{"formula": "Sn₂ZrS₄Se₂", "sg": "C2/m, no. 12", "xc": "PET-MAD-S 1.6+D3(BJ) (machine-learned potential)", "shear modulus (Hill average) [GPa]": 20.11, "Young's modulus (Hill average) [GPa]": 50.61, "Poisson's ratio (Hill average)": 0.258}
{"formula": "NbBiBa₂O₆", "sg": "C2/m, no. 12", "xc": "MACE-MPA-0 (machine-learned potential)", "shear modulus (Hill average) [GPa]": 29.43, "Young's modulus (Hill average) [GPa]": 81.91, "Poisson's ratio (Hill average)": 0.392, "longitudinal speed of sound in a polycrystal [km/s]": 4.926, "transverse speed of sound in a polycrystal [km/s]": 2.080, "elastic Debye temperature [K]": 275.5}
{"formula": "ScTiCo2", "sg": "Fm-3m", "xc": "MACE-MPA-0 (machine-learned potential)", "shear modulus (Hill average) [GPa]": 51.09, "Young's modulus (Hill average) [GPa]": 137.6, "elastic constant C11 [GPa]": 231.2, "elastic constant C12 [GPa]": 108.7, "elastic constant C44 [GPa]": 45.24, "Poisson's ratio (Hill average)": 0.347}
{"formula": "HgK₂GeSe₄", "sg": "I4̄2m, no. 121", "xc": "PET-OMat-S+D3(BJ) (machine-learned potential)", "shear modulus (Hill average) [GPa]": 12.58, "Young's modulus (Hill average) [GPa]": 32.22, "elastic constant C11 [GPa]": 40.77, "elastic constant C12 [GPa]": 15.10, "elastic constant C13 [GPa]": 10.83, "elastic constant C33 [GPa]": 69.40}
{"formula": "Sr₄PSbICl", "sg": "P2/m, no. 10", "xc": "HSE06", "shear modulus (Hill average) [GPa]": 13.87, "Young's modulus (Hill average) [GPa]": 35.37, "Poisson's ratio (Hill average)": 0.275, "longitudinal speed of sound in a polycrystal [km/s]": 3.408, "transverse speed of sound in a polycrystal [km/s]": 1.899, "elastic Debye temperature [K]": 190.8}
{"formula": "Pb₃HgTe₄", "sg": "Pm3̄m, no. 221", "xc": "PET-OMat-S (machine-learned potential)", "shear modulus (Hill average) [GPa]": 16.89, "Young's modulus (Hill average) [GPa]": 44.17, "highest zone-centre vibration of the computed cell [cm⁻¹]": 72.35, "Poisson's ratio (Hill average)": 0.307, "longitudinal speed of sound in a polycrystal [km/s]": 2.732, "transverse speed of sound in a polycrystal [km/s]": 1.441}
{"formula": "Zn₂PdAgTi₈", "sg": "I4/mmm, no. 139", "xc": "PET-OMat-S (machine-learned potential)", "shear modulus (Hill average) [GPa]": 45.33, "Young's modulus (Hill average) [GPa]": 119.5, "highest zone-centre vibration of the computed cell [cm⁻¹]": 282.4, "energy of mixing from Ti4AgZn and Ti4PdZn in the P4/mmm structure [meV/atom]": 8.898, "Poisson's ratio (Hill average)": 0.318, "longitudinal speed of sound in a polycrystal [km/s]": 5.280}
{"formula": "Co₃VSe₄", "sg": "P4̄3m, no. 215", "xc": "BEEF-vdW", "shear modulus (Hill average) [GPa]": 19.39, "Young's modulus (Hill average) [GPa]": 51.25, "elastic constant C11 [GPa]": 82.30, "elastic constant C12 [GPa]": 30.65, "elastic constant C44 [GPa]": 15.99}
{"formula": "Sr2BaCa3N2Sb2", "sg": "Fmmm", "xc": "vdW-DF2", "shear modulus (Hill average) [GPa]": 36.62, "Young's modulus (Hill average) [GPa]": 87.08, "energy of mixing from SrCa2NSb and SrBa2NSb in the P4/mmm structure [meV/atom]": 26.38, "Poisson's ratio (Hill average)": 0.189, "longitudinal speed of sound in a polycrystal [km/s]": 4.778, "transverse speed of sound in a polycrystal [km/s]": 2.959}
{"formula": "InLa₂Ge₂", "sg": "P4/mbm, no. 127", "xc": "MACE-MPA-0 (machine-learned potential)", "shear modulus (Hill average) [GPa]": 31.80, "Young's modulus (Hill average) [GPa]": 81.31, "elastic constant C11 [GPa]": 77.94, "elastic constant C12 [GPa]": 42.62, "elastic constant C13 [GPa]": 51.04, "elastic constant C33 [GPa]": 122.8}
{"formula": "Hf₃Y₃La", "sg": "Amm2, no. 38", "xc": "PET-OMAD-S (machine-learned potential)", "shear modulus (Hill average) [GPa]": 20.12, "Young's modulus (Hill average) [GPa]": 52.84, "highest zone-centre vibration of the computed cell [cm⁻¹]": 158.9, "energy of mixing from Y4Hf3 and La4Hf3 in the I4/mmm structure [meV/atom]": 37.19, "Poisson's ratio (Hill average)": 0.313, "longitudinal speed of sound in a polycrystal [km/s]": 2.978}
{"formula": "BiSbSSe₂", "sg": "P2/m, no. 10", "xc": "rVV10", "shear modulus (Hill average) [GPa]": 22.47, "Young's modulus (Hill average) [GPa]": 56.58, "highest zone-centre vibration of the computed cell [cm⁻¹]": 211.1, "energy of mixing from Bi2SSe2 and Sb2SSe2 in the R-3m structure [meV/atom]": 0.943, "Poisson's ratio (Hill average)": 0.259}
{"formula": "Cd2ZnSeTe2", "sg": "Cm", "xc": "MACE-MPA-0 (machine-learned potential)", "shear modulus (Hill average) [GPa]": 15.73, "Young's modulus (Hill average) [GPa]": 41.76, "Poisson's ratio (Hill average)": 0.327, "longitudinal speed of sound in a polycrystal [km/s]": 3.366, "transverse speed of sound in a polycrystal [km/s]": 1.705, "elastic Debye temperature [K]": 179.3}
{"formula": "PtNi₅Fe", "sg": "Imm2, no. 44", "xc": "EAM (force field)", "shear modulus (Hill average) [GPa]": 66.74, "Young's modulus (Hill average) [GPa]": 178.3, "highest zone-centre vibration of the computed cell [cm⁻¹]": 301.9, "energy of mixing from FeNi6 and FePt6 in the Immm structure [meV/atom]": -64.47, "Poisson's ratio (Hill average)": 0.336, "longitudinal speed of sound in a polycrystal [km/s]": 4.868}
{"formula": "SnGe₃Se₈", "sg": "C2, no. 5", "xc": "HSE06", "shear modulus (Hill average) [GPa]": 10.95, "Young's modulus (Hill average) [GPa]": 26.89, "Poisson's ratio (Hill average)": 0.228, "longitudinal speed of sound in a polycrystal [km/s]": 2.631, "transverse speed of sound in a polycrystal [km/s]": 1.562, "elastic Debye temperature [K]": 166.0}
{"formula": "CuCo₆", "sg": "C2/m, no. 12", "xc": "MEAM (force field)", "shear modulus (Hill average) [GPa]": 80.55, "Young's modulus (Hill average) [GPa]": 211.8, "Poisson's ratio (Hill average)": 0.314, "longitudinal speed of sound in a polycrystal [km/s]": 5.813, "transverse speed of sound in a polycrystal [km/s]": 3.025, "elastic Debye temperature [K]": 449.9}
{"formula": "Ta2Nb2CN3", "sg": "Cm", "xc": "PET-OMat-S (machine-learned potential)", "shear modulus (Hill average) [GPa]": 162.7, "Young's modulus (Hill average) [GPa]": 417.6, "Poisson's ratio (Hill average)": 0.283}
{"formula": "Mg₃Se₂S", "sg": "Cm, no. 8", "xc": "r2SCAN", "shear modulus (Hill average) [GPa]": 19.00, "Young's modulus (Hill average) [GPa]": 50.95, "Poisson's ratio (Hill average)": 0.341, "longitudinal speed of sound in a polycrystal [km/s]": 5.197, "transverse speed of sound in a polycrystal [km/s]": 2.551, "elastic Debye temperature [K]": 292.0}
{"formula": "Mo₁₀W₃TiTa₂", "sg": "Pmmm, no. 47", "xc": "MACE-MPA-0 (machine-learned potential)", "shear modulus (Hill average) [GPa]": 113.5, "Young's modulus (Hill average) [GPa]": 302.5, "highest zone-centre vibration of the computed cell [cm⁻¹]": 271.7, "energy of mixing from TaW2Mo5 and TaTi2Mo5 in the P42/mmc structure [meV/atom]": -26.15, "Poisson's ratio (Hill average)": 0.333, "longitudinal speed of sound in a polycrystal [km/s]": 6.052}
{"formula": "Pb₂MnZr₆", "sg": "P6̄2m, no. 189", "xc": "PET-OMat-S (machine-learned potential)", "shear modulus (Hill average) [GPa]": 47.08, "Young's modulus (Hill average) [GPa]": 121.2, "elastic constant C11 [GPa]": 155.5, "elastic constant C12 [GPa]": 61.40, "elastic constant C13 [GPa]": 74.63, "elastic constant C33 [GPa]": 123.2}
{"formula": "Ga₂InTe₂Se", "sg": "Cm, no. 8", "xc": "PET-MAD-S 1.6+D3(BJ) (machine-learned potential)", "shear modulus (Hill average) [GPa]": 13.03, "Young's modulus (Hill average) [GPa]": 33.13, "Poisson's ratio (Hill average)": 0.271}
{"formula": "GaAl₂Ni₃Gd₃", "sg": "Amm2, no. 38", "xc": "SevenNet-0 (machine-learned potential)", "shear modulus (Hill average) [GPa]": 22.86, "Young's modulus (Hill average) [GPa]": 63.50, "highest zone-centre vibration of the computed cell [cm⁻¹]": 268.3, "energy of mixing from GdNiAl and GdNiGa in the P-62m structure [meV/atom]": -7.012, "Poisson's ratio (Hill average)": 0.389, "longitudinal speed of sound in a polycrystal [km/s]": 4.042}
{"formula": "GaAl₃Hf₈N₄", "sg": "R3̄m, no. 166", "xc": "PET-OMat-S (machine-learned potential)", "shear modulus (Hill average) [GPa]": 76.52, "Young's modulus (Hill average) [GPa]": 195.1, "elastic constant C11 [GPa]": 270.4, "elastic constant C12 [GPa]": 76.22, "elastic constant C13 [GPa]": 92.26, "elastic constant C33 [GPa]": 239.5}
{"formula": "RbCsH₂Br₄", "sg": "I422, no. 97", "xc": "PET-OMat-S (machine-learned potential)", "shear modulus (Hill average) [GPa]": 4.72, "Young's modulus (Hill average) [GPa]": 12.13, "elastic constant C11 [GPa]": 15.59, "elastic constant C12 [GPa]": 9.50, "elastic constant C13 [GPa]": 5.21, "elastic constant C33 [GPa]": 14.70}
{"formula": "Au₄HfSc", "sg": "C2/m, no. 12", "xc": "PET-OMat-S (machine-learned potential)", "shear modulus (Hill average) [GPa]": 55.11, "Young's modulus (Hill average) [GPa]": 145.5, "Poisson's ratio (Hill average)": 0.321, "longitudinal speed of sound in a polycrystal [km/s]": 3.729, "transverse speed of sound in a polycrystal [km/s]": 1.917, "elastic Debye temperature [K]": 240.9}
{"formula": "Cu₂Fe₃Ni₃", "sg": "Cmmm, no. 65", "xc": "PET-OMat-S (machine-learned potential)", "shear modulus (Hill average) [GPa]": 72.15, "Young's modulus (Hill average) [GPa]": 188.4, "highest zone-centre vibration of the computed cell [cm⁻¹]": 279.1, "Poisson's ratio (Hill average)": 0.305, "longitudinal speed of sound in a polycrystal [km/s]": 5.483, "transverse speed of sound in a polycrystal [km/s]": 2.901}
{"formula": "RuKS₃", "sg": "R3̄m, no. 166", "xc": "r2SCAN", "shear modulus (Hill average) [GPa]": 15.83, "Young's modulus (Hill average) [GPa]": 41.27, "elastic constant C11 [GPa]": 103.0, "elastic constant C12 [GPa]": 55.81, "elastic constant C13 [GPa]": 12.91, "elastic constant C33 [GPa]": 28.75}
{"formula": "PtV₈", "sg": "I4/mmm, no. 139", "xc": "MEAM (force field)", "shear modulus (Hill average) [GPa]": 60.45, "Young's modulus (Hill average) [GPa]": 161.8, "elastic constant C11 [GPa]": 236.8, "elastic constant C12 [GPa]": 128.0, "elastic constant C13 [GPa]": 131.2, "elastic constant C33 [GPa]": 247.4}
{"formula": "PdNiSr₄Ra₂O₁₀", "sg": "C2/m, no. 12", "xc": "PET-MAD-S 1.6 (machine-learned potential)", "shear modulus (Hill average) [GPa]": 55.33, "Young's modulus (Hill average) [GPa]": 138.8, "highest zone-centre vibration of the computed cell [cm⁻¹]": 566.8, "Poisson's ratio (Hill average)": 0.254, "longitudinal speed of sound in a polycrystal [km/s]": 4.942, "transverse speed of sound in a polycrystal [km/s]": 2.838}
{"formula": "TaKO₃", "sg": "Pm3̄m, no. 221", "xc": "SevenNet-l3i5 (machine-learned potential)", "shear modulus (Hill average) [GPa]": 113.7, "Young's modulus (Hill average) [GPa]": 283.1, "elastic constant C11 [GPa]": 409.2, "elastic constant C12 [GPa]": 73.03, "elastic constant C44 [GPa]": 87.06, "Poisson's ratio (Hill average)": 0.245, "measured": "shear modulus 124 GPa, Young's modulus 316 GPa, C11 393.6 GPa, C12 102.7 GPa (cubic perovskite, single crystal, Brillouin scattering), C44 99 GPa (cubic perovskite, single crystal, Brillouin scattering), Poisson's ratio 0.27"}
{"formula": "Zr₈C₅N", "sg": "Immm, no. 71", "xc": "PET-OMAD-S (machine-learned potential)", "shear modulus (Hill average) [GPa]": 110.7, "Young's modulus (Hill average) [GPa]": 272.4, "highest zone-centre vibration of the computed cell [cm⁻¹]": 617.0, "energy of mixing from Zr4N3 and Zr4C3 in the Cmmm structure [meV/atom]": -4.341, "Poisson's ratio (Hill average)": 0.231, "longitudinal speed of sound in a polycrystal [km/s]": 6.900}
{"formula": "SrBaGeO₄", "sg": "P2₁/m, no. 11", "xc": "PBEsol", "shear modulus (Hill average) [GPa]": 20.32, "Young's modulus (Hill average) [GPa]": 54.50, "Poisson's ratio (Hill average)": 0.341}